Task: estimate the DFT (PBEsol) result for Zr4Co7Ge6 (Im-3m) (+1.6% equibiaxial strain in (001)).
Answer: volume per atom 14.1 Å³ per atom

Task: estimate the DFT (PBE) result for CuCo2Ni3 (C2/m).
Answer: D(E_F) 0.805 states/eV per atom, degree of spin polarisation around E_F -61.94 % and largest on-site spin moment 1.666 Bohr magnetons

Task: estimate the DFT (r2SCAN) result for tausonite (strontium titanate) (+2.4% axial strain in the [110] direction).
Answer: effective mass of electrons 0.60 m₀
In experiments on SrTiO3 (Pm-3m), the electron mass is 1.5 mₑ (a cyclotron mass, at a low temperature, by quantum oscillations, on electron-doped single crystals).

Q: What does DFT (PBE) give for Ta3Nb3Si4 (Amm2) (-0.8% biaxial strain in the (001) plane)?
A: The d_max from Ta to its first coordination shell is 2.681 angstrom and the ε_⊥ (normal to the (001) plane) is 0.604 %.

Q: What does GW (G0W0@PBEsol) give for rocksalt lead telluride (+1% equibiaxial strain in (001))?
A: The calculated E_g is 1.08 eV.
Measurements on unstrained PbTe (rock salt, Fm-3m) find a band gap of 0.32 eV (300 K).

Task: estimate the PET-MAD-S 1.6 (machine-learned potential) result for C11b tungsten disilicide (-1.2% equibiaxial strain in (001)).
Answer: volume per atom 13.1 Å³ per atom
Measurements on unstrained WSi2 (I4/mmm) find a volume of 13.48 Å³/atom (diffraction).

Task: estimate the AM05 result for ZnI2O6 (P2_1) (+0.75% equibiaxial strain in (001)) (remark: doubtful: it relaxed to a cell whose proportions differ from the given one's by over 8%).
Answer: calculated E_g 2.10 eV
In the lab, unstrained ZnI2O6 (P21) shows a band gap of 3.9 eV (powder, optical absorption edge).

Task: estimate the DFT (r2SCAN) result for kesterite CZTS (-1.6% equibiaxial strain in (001)).
Answer: ε_⊥ (normal to the (001) plane) 1.972 %

Q: What does DFT (PBEsol) give for ordered Sn3P0.5As1.5 (R-3m)?
A: The calculated E_g is 0.00 eV.

Q: What does PET-MAD-S 1.6 (machine-learned potential) give for B11 ZrAg?
A: The volume per atom is 20.1 Å³ per atom.
Experiment gives it a volume of 19.85 Å³/atom (diffraction).

Task: estimate the rev-vdW-DF2 result for TaW2MoSe8 (Pmm2) (-1% equibiaxial strain in (010)).
Answer: density of states N(E) averaged over approximately E_F ± 0.4 eV 0.265 states/eV per atom

Task: estimate the PET-MAD-S 1.6 (machine-learned potential) result for NaYSeTe (R3m) (remark: without LO-TO splitting).
Answer: highest optical phonon frequency at Γ 206 cm^-1

Task: estimate the DFT (PBEsol) result for In3P2Sb (P3m1).
Answer: ΔE_f -0.11 eV/atom

Task: estimate the DFT (PBEsol) result for ordered Ge0.5Si2.5N4 (Pm) (-2.4% equibiaxial strain in (100)) (remark: without LO-TO splitting).
Answer: highest optical phonon frequency at Γ 1073 cm^-1

Task: estimate the DFT (PBEsol) result for ScNbO4 (scandium niobate) (Cmmm).
Answer: calculated E_g 2.03 eV
In experiments on ScNbO4 (monoclinic wolframite-type, P2/c), the band gap is 4.8 eV (powder, UV-vis diffuse reflectance).

Q: What does MACE-MPA-0 (machine-learned potential) give for Pb2CoSe2Te (P3m1)?
A: The volume per atom is 25.2 Å³ per atom.